PBEsol run on tantalum arsenide [P63/mmc] finished: cell volume per atom = 17.0 Å3/atom
PET-OMAD-S (machine-learned potential) run on ordered Ga0.75In0.125Al0.125N [P-42m], +1% biaxial strain in the (001) plane, other dimensions held finished: energy difference ΔE with respect to the unstrained lattice = 2.775 meV per atom, direction-averaged in-plane stress σip (positive for tension) = 3.693 GPa
PBEsol run on CsLaMoO5 [P4/nmm], at 6 GPa finished: ΔV/V0 = -12.64 %
PBE run on Sr5Ni17Ge8 (strontium nickel germanide) [Amm2] finished: lattice parameter along the a axis = 4.054 Å, b-axis length = 25.58 Å, lattice parameter c = 9.252 Å
CHGNet 0.3.0 (machine-learned potential) run on L12 Pt3Zn finished: cell volume per atom = 15.2 Å3/atom; vs measured: volume = 14.75 Å³/atom (diffraction)
PBEsol run on BaCaSn2O6 [Fm-3m] finished: mass density = 6.235 g/cm^3, average nearest-neighbor distance = 2.210 Å, lattice parameter along the a axis = 8.164 Å, mean distance d_avg of the 6 nearest atoms from the Sn site = 2.041 Å
r2SCAN run on Sb2S3, sheet finished: electron effective mass m* = 0.21 mₑ
PET-OMAD-S (machine-learned potential) run on Sc2O2Te [I4/mmm], -1% uniaxial strain along [001] finished: cell volume per atom = 15.4 Å3/atom
PBE+D3(BJ) run on ordered Hf0.5Zr0.5S1.5Se0.5 [P3m1], +1.2% biaxial strain in the (0001) plane finished: lattice parameter along the a axis = 3.686 Å, lattice parameter c = 11.59 Å, mass density = 5.415 g/cm^3, average nearest-neighbor distance = 2.576 Å, shortest Se nearest-neighbour distance = 2.692 Å, longest center-to-vertex distance in the Se coordination polyhedron = 2.692 Å
PBE run on Ga4NSb3 [Amm2] finished: ΔEf = 0.08 eV atom⁻¹
PBE run on Mn4SeTe3 [P4mm], -1% biaxial strain in the (001) plane finished: largest single-site spin moment (m_max) = 3.551 μB
rSCAN run on HfGe2Si3N8 [C2], -1% biaxial strain in the (001) plane (remark: doubtful) finished: hole effective mass (harmonic mean over directions) = 1.515 mₑ
GW (G₀W₀@PBEsol) run on wurtzite BeTe [P63mc], -1.5% biaxial strain in the (0001) plane finished: theoretical Eg (direct) = 3.950 eV; vs measured: unstrained BeTe (zinc blende, F-43m): smallest direct gap = 4.1 eV (300 K, optical reflection)
PBE run on InGaPAs [R3m], +1% biaxial strain in the (0001) plane, other dimensions held finished: wavenumber of the lowest-lying optical phonon at the Brillouin zone centre (negative if imaginary) = 56.94 cm^-1
PET-OMat-S+D3(BJ) (machine-learned potential) run on TiSiC2 [P63mc] finished: Voigt–Reuss–Hill shear modulus = 77.20 GPa, Young's modulus E in the Hill approximation = 203.3 GPa, elastic modulus C11 = 335.2 GPa, elastic modulus C12 = 110.0 GPa, elastic modulus C13 = 129.8 GPa, elastic modulus C33 = 262.6 GPa
PBE run on Re3MoO12 [P4/mmm] finished: ΔEf = -1.77 eV atom⁻¹
WC run on CoZnTe2 (cobalt zinc telluride) [P-4m2] finished: net magnetization = 0.00 μB per atom
MACE-MPA-0+D3(BJ) (machine-learned potential) run on tantalum pentoxide [Cm], +1.5% uniaxial strain along [001] finished: energy difference ΔE with respect to the unstrained lattice = 2.531 meV per atom, applied uniaxial stress (σ > 0 for tension) = 4.188 GPa
MACE-MPA-0 (machine-learned potential) run on Ru2Ni [C2/m], -1.5% biaxial strain in the (001) plane finished: cell volume per atom = 12.7 Å3/atom
LDA run on ordered AlTe0.5Se0.5, 2D sheet (remark: doubtful) finished: ionization potential (IP) = 5.55 eV
GFN1-xTB (tight binding) run on zinc-blende Sn0.5Ge0.5 (remark: without LO-TO splitting) finished: highest phonon wavenumber at q = 0 (without LO–TO splitting) = 226 cm^-1
WC run on ordered PbSe0.25S0.75 [Pm-3m] (remark: without LO-TO splitting) finished: highest phonon wavenumber at q = 0 (without LO–TO splitting) = 113 cm^-1
PBE run on GaAlSbBi [P3m1], +1.5% biaxial strain in the (0001) plane, other dimensions held finished: wavenumber of the lowest-lying optical phonon at the Brillouin zone centre (negative if imaginary) = 34.51 cm^-1
PBEsol run on PbSrFeBiO6 [F-43m] (remark: not the ground state) finished: cell volume per atom = 13.4 Å3/atom